{"compound": "Nb4Pt5Sn5", "space_group": "P1, #1", "system": "Zn_Pt (7-fold site), 1 in 10", "method": "DFT-r2SCAN", "computed largest Eg near the Fermi energy [eV]": 0.503, "computed energy separation between the highest filled and lowest empty states [eV]": 0.036}
{"compound": "MgCd7Te8", "space_group": "Fmm2, #42", "system": "V_Te[0] (site 4 of 4), 32-atom cell", "method": "DFT-HSE06", "computed largest Eg near the Fermi energy [eV]": 1.796, "computed energy separation between the highest filled and lowest empty states [eV]": 1.796}
{"compound": "Mg2SiO4", "space_group": "Cmc21, #36", "system": "Ti_Si, 1 in 10", "method": "r2SCAN+D3(BJ)", "computed largest Eg near the Fermi energy [eV]": 3.176, "computed energy separation between the highest filled and lowest empty states [eV]": 3.176, "lab value": "undoped Mg2SiO4 (forsterite, Pnma): band gap 8.8 eV (298 K, approximate value)"}
{"compound": "GaAl3P2Sb2", "space_group": "Cm, #8", "system": "Si_P (next to 2 Al and 2 Ga), 1 in 12", "method": "DFT-HSE06", "computed largest Eg near the Fermi energy [eV]": 1.211, "computed energy separation between the highest filled and lowest empty states [eV]": 0.000}
{"compound": "W2STe3", "space_group": "P-3m1, #164", "method": "DFT-HSE06", "computed largest Eg near the Fermi energy [eV]": 0.451, "computed energy separation between the highest filled and lowest empty states [eV]": 0.451}
{"compound": "HfTiGe2O8", "space_group": "Pmmm, #47", "system": "S_O (next to 2 Ge and 1 Ti), 1 in 32", "method": "r2SCANh", "computed largest Eg near the Fermi energy [eV]": 2.534, "computed energy separation between the highest filled and lowest empty states [eV]": 2.534}
{"compound": "orthorhombic MgSiN2", "system": "F_N (site 2 of 2), 1 in 16", "method": "DFT-HSE06", "computed largest Eg near the Fermi energy [eV]": 3.901, "computed energy separation between the highest filled and lowest empty states [eV]": 3.901, "lab value": "undoped MgSiN2 (Pna21): band gap 5.6 eV (X-ray emission and absorption)"}
{"compound": "geikielite (MgTiO3)", "system": "Pb_Mg, 1 in 8", "method": "DFT (LDA)", "computed largest Eg near the Fermi energy [eV]": 2.266, "computed energy separation between the highest filled and lowest empty states [eV]": 2.266, "lab value": "undoped MgTiO3 (geikielite, R-3): band gap 3.7 eV"}
{"compound": "CaCuW2O8", "space_group": "P-1", "system": "P substituting for O (site 4 of 4), 1 in 32", "method": "r2SCANh", "remark": "doubtful", "computed largest Eg near the Fermi energy [eV]": 1.435}
{"compound": "UPb2TeO8", "space_group": "P21/c", "system": "neutral O vacancy (site 3 of 4), 24-atom cell", "method": "B3PW91", "remark": "doubtful", "computed largest Eg near the Fermi energy [eV]": 1.265}
{"compound": "SnSi13", "space_group": "Imm2", "system": "As substituting for Si (site 1 of 7), 1 in 26", "method": "DFT-HSE06", "computed largest Eg near the Fermi energy [eV]": 0.445, "computed energy separation between the highest filled and lowest empty states [eV]": 0.000}
{"compound": "CsInBr3", "space_group": "R-3", "system": "Al substituting for In (site 1 of 2), 1 in 6", "method": "DFT-HSE06", "computed largest Eg near the Fermi energy [eV]": 1.656, "computed energy separation between the highest filled and lowest empty states [eV]": 1.656}
{"compound": "Ba3SrTa2O9", "space_group": "P-3m1, #164", "system": "Rb_Ba (12-fold site), 11.1% Rb", "method": "DFT-HSE06", "computed largest Eg near the Fermi energy [eV]": 4.400, "computed energy separation between the highest filled and lowest empty states [eV]": 0.043, "total spin magnetic moment of the cell [μ_B]": 1, "maximum spin magnetic moment on a single atom [μ_B]": 0.120}
{"compound": "Cd2HgZnTe4", "space_group": "P-42m", "system": "Al substituting for Hg, 1 in 4", "method": "DFT-r2SCAN", "computed largest Eg near the Fermi energy [eV]": 0.807, "computed energy separation between the highest filled and lowest empty states [eV]": 0.000}
{"compound": "Cs2AgNbSe4", "space_group": "Fddd", "system": "Ti substituting for Nb, 1 in 4", "method": "DFT-HSE06", "computed largest Eg near the Fermi energy [eV]": 2.270, "computed energy separation between the highest filled and lowest empty states [eV]": 0.204, "maximum spin magnetic moment on a single atom [μ_B]": 0.137}
{"compound": "InGaN2", "space_group": "Pc, #7", "system": "V_Ga[0] (site 1 of 2), 32-atom cell", "method": "DFT-HSE06", "computed largest Eg near the Fermi energy [eV]": 0.235, "computed energy separation between the highest filled and lowest empty states [eV]": 0.235, "total spin magnetic moment of the cell [μ_B]": 3, "maximum spin magnetic moment on a single atom [μ_B]": 0.656, "lab value": "In0.5Ga0.5N (alloy, wurtzite, P63mc): band gap 1.75 eV (film, 295 K, optical absorption)"}
{"compound": "hexagonal GaTe", "system": "Si_Te, 25% Si", "method": "DSH", "computed largest Eg near the Fermi energy [eV]": 0.516, "computed energy separation between the highest filled and lowest empty states [eV]": 0.516, "lab value": "GaTe (P63/mmc): smallest direct gap 1.45 eV (film, optical transmission)"}
{"compound": "Ba3Zr2TiO9", "space_group": "P-3m1, #164", "method": "RS-DDH", "computed largest Eg near the Fermi energy [eV]": 4.497, "computed energy separation between the highest filled and lowest empty states [eV]": 4.497}
{"compound": "roquesite (CuInS2)", "system": "Bi_Cu, 1 in 8", "method": "DFT-r2SCAN", "computed largest Eg near the Fermi energy [eV]": 0.341, "computed energy separation between the highest filled and lowest empty states [eV]": 0.341, "lab value": "undoped CuInS2 (chalcopyrite, I-42d): band gap 1.43 eV"}
{"compound": "CdZn5Te6", "space_group": "P3m1, #156", "system": "Zn_i[0], 36-atom cell", "method": "DD-RSH-CAM", "computed largest Eg near the Fermi energy [eV]": 1.437, "computed energy separation between the highest filled and lowest empty states [eV]": 1.437}
{"compound": "ScSeS", "space_group": "P-1, #2", "method": "DFT-HSE06", "computed largest Eg near the Fermi energy [eV]": 1.955, "computed energy separation between the highest filled and lowest empty states [eV]": 1.955}
{"compound": "Bi2Sb2STe5", "space_group": "P-1, #2", "system": "Hf_Sb, 1 in 6", "method": "HSE06+D3(BJ)", "computed largest Eg near the Fermi energy [eV]": 0.436, "computed energy separation between the highest filled and lowest empty states [eV]": 0.000}
{"compound": "ilmenite-type ZnSnO3", "space_group": "R-3, #148", "system": "Ti_Sn, 1 in 8", "method": "DD-r2SCANH", "computed largest Eg near the Fermi energy [eV]": 4.637, "computed energy separation between the highest filled and lowest empty states [eV]": 4.637, "lab value": "undoped ZnSnO3 (R-3): optical gap 3.7 eV (at an unstated temperature, by optical absorption)"}
{"compound": "Mg2GeO4", "space_group": "Imma", "system": "Bi substituting for Ge, 12.5% Bi", "method": "DFT-HSE06", "remark": "doubtful", "computed largest Eg near the Fermi energy [eV]": 1.962, "lab value": "Mg2GeO4 (spinel, Fd-3m): optical gap 5.1 eV (film, spectroscopic ellipsometry)"}